Computed values

GFN1-xTB (tight binding) run on Ge2Si9C (space group P3m1), +1.6% biaxial strain in the (0001) plane finished: mean atomic volume = 21.2 Å3/atom
PBE+U run on Tb₂NiO₄ (space group Cmce) finished: mean atomic volume = 12.5 Å3/atom
PET-OMAD-S (machine-learned potential) run on ScInGaN3 (space group Cm), -1.6% biaxial strain in the (100) plane finished: mean atomic volume = 13.4 Å3/atom
PET-MAD-S 1.6 (machine-learned potential) run on PdNi₃Ge₂Si₂ (space group Pm), ε_biax = -1% in the (001) plane finished: mean atomic volume = 13.2 Å3/atom
SevenNet-l3i5 (machine-learned potential) run on Co2Si (space group Fm-3m) finished: mean atomic volume = 12.1 Å3/atom [measured: Co2Si (Pnma): volume = 10.89 Å³/atom (diffraction)]
r²SCAN run on LaYNb2O8 (space group P2), +1.5% biaxial strain in the (100) plane finished: mean atomic volume = 13.2 Å3/atom
LDA run on Ga₄PAs₃ (space group Pc) finished: mean atomic volume = 21.5 Å3/atom
PBE+D3(BJ) run on Mo₂SSe₃ (space group P-6m2) finished: mean atomic volume = 19.1 Å3/atom